Computed values

In$_2$GaSb$_3$ in P3m1, +3% biaxial strain in the (10-10) plane | WC | density of states within about 0.2 eV of the Fermi level 0.038 states/eV per atom
ordered SnSi$_{1.5}$Ge$_{0.5}$C$_2$ in R3m, at 4.5 GPa | rev-vdW-DF2 | lattice constant a 3.153 Å | lattice constant c 49.35 Å | density 5.188 g/cm³ | mean distance to the nearest neighbour 2.005 Å | shortest distance from Sn to its first shell of neighbours 2.064 Å | longest distance from Sn to its first shell of neighbours 2.256 Å
ordered ZnSe$_{0.5}$Te$_{0.5}$ in P3m1, +2% uniaxial strain along [0001] | DFT-PBE | volume 26.9 Å³ per atom
GeBiSbTe4, isolated sheet, εyy = +4%, other strain components zero, y in-plane and ⊥ shortest lattice vector | DFT (LDA) | calculated band gap 0.55 eV
Mo$_4$PtNi$_3$ in P4/mmm | PET-OMat-S (machine-learned potential) | shear modulus (Hill average) 95.95 GPa | Young's modulus (Hill average) 252.3 GPa | elastic constant C11 291.6 GPa | elastic constant C12 208.4 GPa | elastic constant C13 188.1 GPa | elastic constant C33 290.6 GPa
copper(I) oxide in Pn$\bar{3}$m, at 6 GPa | GW (G₀W₀@PBEsol) | calculated band gap 1.13 eV [observed: Cu2O (Pn-3m) at ambient pressure: band gap = 2.0 eV (bulk)]
sodium lanthanum sulfide in R$\bar{3}$m, on the lattice of NaLuS2 | DFT-PBE | calculated smallest direct gap 2.207 eV
copper monoselenide in F$\bar{4}$3m | PBEsol+D3(BJ) (remark: doubtful: it includes the strain energy of another functional's geometry) | energy of formation -0.01 eV per atom [observed: CuSe (P63/mmc): formation enthalpy = -39.6 kJ/mol (at 298 K, by calorimetry)]
Hf3GeO8 in Pmmm, on the lattice of Hf3WO8 | DFT-r2SCAN | calculated smallest direct gap 1.439 eV
cubic PbZrO3 in Pm-3m, started as Pm-3m | DFT-PBE | density 7.892 g/cm³ | mean distance to the nearest neighbour 2.262 Å | lattice constant a 4.177 Å | shortest distance from Pb to another atom 2.954 Å [observed: density = 7.9826 g/cm³ (cubic perovskite, 520 K, X-ray density from lattice constant), a = 4.16 Å (cubic perovskite, paraelectric, 523 K)]
TiTaCSn in P3m1 | SevenNet-l3i5 (machine-learned potential) | volume 18.5 Å³ per atom
Ge5HfN8 in I-4 | DFT-PBEsol | volume 11.9 Å³ per atom
ordered Cd$_{0.5}$Zn$_{0.5}$Te in I$\bar{4}$2d | Stillinger-Weber (force field) | bulk modulus 48 GPa
TiZrO4 in Cmmm | DFT (LDA) | calculated smallest direct gap 2.117 eV [observed: TiZrO4 (alloy, Pbcn): band gap = 3.65 eV (diffuse reflectance at room temperature)]
ordered Sr$_{0.2}$Ca$_{0.8}$Co in P2$_1$/m | DFT-PBE | net moment 0.51 μB per atom
ordered In$_{0.5}$Ga$_{0.5}$N in P3m1 | PW91 | volume 14.0 Å³ per atom
LaLi$_2$In in Fm$\bar{3}$m, at 2 GPa | RPBE+D3 | lowest optical phonon at the zone centre (negative if imaginary) 95.41 cm⁻¹
Re$_2$MnO$_6$ in P4$_2$/mnm | PBE+U | lattice constant a 4.768 Å | lattice constant c 9.268 Å
BaCoFeAs$_2$ in I$\bar{4}$m2, +2% biaxial strain in the (001) plane | DFT-PBEsol | density of states within about 0.2 eV of the Fermi level 0.604 states/eV per atom | energy relative to the unstrained cell 6.887 meV/atom | mean in-plane stress, positive in tension 2.940 GPa
Cu$_6$TeSe$_5$ in P3m1, +2% biaxial strain in the (0001) plane, other dimensions held | DFT-PBE | mean distance to the nearest neighbour 2.443 Å | shortest distance from Cu to its first shell of neighbours 2.384 Å | longest distance from Cu to its first shell of neighbours 2.556 Å
CdZnS2 in P3m1, +2% uniaxial strain along [0001], other dimensions held | DFT-PBEsol | energy relative to the unstrained cell 3.009 meV/atom | uniaxial stress, positive in tension 2.479 GPa
ordered AlSe$_{0.5}$S$_{0.5}$, atomically thin sheet | DFT-PBEsol | hole mass (harmonic mean over directions) 2.569 m_e
Hg$_3$Cd$_3$SeTe$_5$ in P3m1 | DFT-HSE06 | calculated band gap 0.49 eV
Si$_3$C$_2$ in R3m, -3% biaxial strain in the (0001) plane | rev-vdW-DF2 | density of states within about 0.2 eV of the Fermi level 0.119 states/eV per atom | energy relative to the unstrained cell 17.40 meV/atom | mean in-plane stress, positive in tension -8.707 GPa
tungsten disulphide in P6$_3$/mmc, +3.6% biaxial strain in the (0001) plane, other dimensions held | DFT-PBE | calculated band gap 0.59 eV [observed: unstrained WS2 (2H, P63/mmc): band gap = 1.35 eV (single crystal, 300 K, indirect, optical absorption)]
TaNb$_2$CN$_2$ in P3m1 | MACE-MPA-0 (machine-learned potential) | bulk modulus 339 GPa
ScBiFe$_2$O$_6$ in R3 | MACE-MPA-0 (machine-learned potential) (remark: not the ground state) | shear modulus (Hill average) 54.26 GPa | Young's modulus (Hill average) 143.1 GPa | elastic constant C11 238.1 GPa | elastic constant C12 123.3 GPa | elastic constant C13 80.87 GPa | elastic constant C33 171.0 GPa
BaCo$_2$CO in Fmmm | RPBE (remark: doubtful: it includes the strain energy of another functional's geometry) | energy of formation -0.43 eV per atom
GST-225 in Cm, -2% biaxial strain in the (001) plane | DFT-PBE | volume 31.2 Å³ per atom
ordered In$_{0.8}$Ga$_{0.2}$P$_{0.4}$As$_{0.6}$ in R3m, +1% biaxial strain in the (11-20) plane | GFN1-xTB (tight binding) | energy relative to the unstrained cell 1.456 meV/atom | mean in-plane stress, positive in tension 0.920 GPa
TiMo$_2$ in Fmmm, +0.5% biaxial strain in the (010) plane | DFT-PBE | density of states within about 0.2 eV of the Fermi level 1.070 states/eV per atom | mean Fermi velocity 4.479 10⁵ m/s | energy relative to the unstrained cell 0.837 meV/atom | mean in-plane stress, positive in tension 1.535 GPa
Li5PS4Cl2 in Amm2 | GW (G₀W₀@PBE) | calculated band gap 4.70 eV